Calculated properties

| Formula | Symmetry | System | expt. | Functional | Remark | Result |
|---|---|---|---|---|---|---|
| InAlN2 | #6 | N-site C (C_N) (site 2 of 8), with 6.25% carbon | - | DFT (PBEsol) | doubtful: the k-mesh, or the interpolation on it, may be too coarse | total spin magnetic moment of the cell 0.498 Bohr magnetons; largest on-site spin moment 0.125 Bohr magnetons |
| HfTiS2Se2 | #12 | - | - | HSE06+D3(BJ) | - | computed largest energy gap near the Fermi level 0.614 eV; computed HOMO-LUMO gap 0.614 eV |
| Au2Cu2Sn | #107 | neutral Sn antisite on the Au site (Sn_Au) (10-fold site), 25-atom cell, chemical potentials of the pure elements | - | DFT (PBEsol) | - | formation energy 0.31 eV |
| ScSeCl | #59 | two-dimensional structure, 2 monolayers | - | HSE06+D3 | - | cleavage energy E_cl 0.19 J/m² |
| Hf6Ir5Rh | #2 | neutral Ir vacancy (V_Ir) (next to 8 Hf, 4 Ir and 2 Rh), 24-atom cell, chemical potentials of the pure elements | - | OFR2 | doubtful: it includes the strain energy of another functional's geometry | formation energy 2.50 eV |
| 4H-SnS2 | P63mc | - | band gap = 2.22 eV (4-layer polytype, optical absorption) | r2SCAN+D3(BJ) | - | computed largest energy gap near the Fermi level 1.587 eV; computed HOMO-LUMO gap 1.587 eV |
| Cd3O2Cl2 (001) surface | #14 | film thickness 8.9 Å | - | DFT-LDA | - | computed E_g 1.65 eV |
| K2Li2RhO4 | #12 | O-site Se (Se_O) (3-fold site), 1/16 substitution | - | DFT (PBEsol) | - | energy of substitution 2.71 eV |
| Ta8Nb5 | #2 | - | - | r2SCAN+D3(BJ) | - | N(E) within ~0.4 eV of E_F 1.255 states/eV per atom |
| Li2FeBr4 | #65 | Fe-site Bi (Bi_Fe), 1/4 substitution | - | DFT (PBEsol) | - | total spin magnetic moment of the cell 11 Bohr magnetons; largest on-site spin moment 3.311 Bohr magnetons |
| Pb3Sn2Se2Te3 (110) surface | #12 | film thickness 8.3 Å | - | rSCAN | doubtful: it includes the strain energy of another functional's geometry | surface energy 0.32 J/m² |
| Ba4Sr4Cu3AgSb4 | #215 | - | - | hybrid DFT (HSE06) | - | strong-absorption onset (α = 10 μm⁻¹) 0.958 eV; reflectance (589 nm) 35.03 %; index of refraction n for 589 nm light 2.928; absorption index k at 589 nm 1.612; index of refraction n for 193 nm light 0.863; absorption index k at 193 nm 1.655 |
| InNiO3 (11-20) surface | #161 | film thickness 5.2 Å | - | r2SCAN+rVV10 | - | ionization potential 6.54 eV |
| NbRuAu | Cmcm | neutral Nb vacancy, 36-atom cell, from the pure elements | - | DFT (PBEsol) | - | formation energy 2.89 eV |
| Ti6RuFe | - | (100)-cut slab, ~11 Å thick ({110} of the parent tetragonal lattice), outermost Fe replaced by Co | - | AM05 | - | computed E_g 0.00 eV |
| PrSn3 | - | (111)-cut slab, ≈8 Å thick, Sn → Pb substitution at the outermost Sn sites | - | DFT (PBEsol) | - | magnetization M 0.59 Bohr magnetons per atom |